Ba1 O9 Sr2 Ti3 (space group Cmmm, #65), +2% (001) biaxial strain | PBEsol | volume: 12.5 Å³ per atom
Hf3 N5 Ti1 V1 (space group Imm2, #44), ε_[010] = +2%, uniaxial | PET-MAD-S 1.6 (machine-learned potential) | volume: 10.9 Å³ per atom
N4 Ti1 Zr3 (space group Pm3̄m, #221) | AM05 | volume: 11.3 Å³ per atom
CoPtCu (space group P3m1) | MACE-MPA-0 (machine-learned potential) | volume: 13.2 Å³ per atom
rock-salt tin monophosphide | SCAN | volume: 21.4 Å³ per atom
Zr2CSn MAX phase (space group P63/mmc) | r²SCAN | volume: 18.1 Å³ per atom
Co1 Fe3 Ni4 Pd4 (space group Pmm2, #25) | r²SCAN | volume: 12.5 Å³ per atom
Co2 Nb1 (space group Fd3̄m, #227) | PET-OMat-S (machine-learned potential) | volume: 12.6 Å³ per atom; vs experiment: volume 12.95 Å³/atom (diffraction)
HfZr5Au2Ag (space group Fmm2) | MACE-MPA-0 (machine-learned potential) | volume: 21.1 Å³ per atom
Ga2 Hf1 O6 Sr1 (space group Imm2, #44) | SevenNet-0 (machine-learned potential) | volume: 11.6 Å³ per atom
O3 Ti1 Y1 (space group P3m1, #156), at 10 GPa | PBEsol | volume: 10.9 Å³ per atom; vs experiment: O3 Ti1 Y1 (Pnma) at ambient pressure: volume 11.55 Å³/atom (293 K, diffraction)
CdCuO2 (space group R3m) | optB86b-vdW | volume: 13.8 Å³ per atom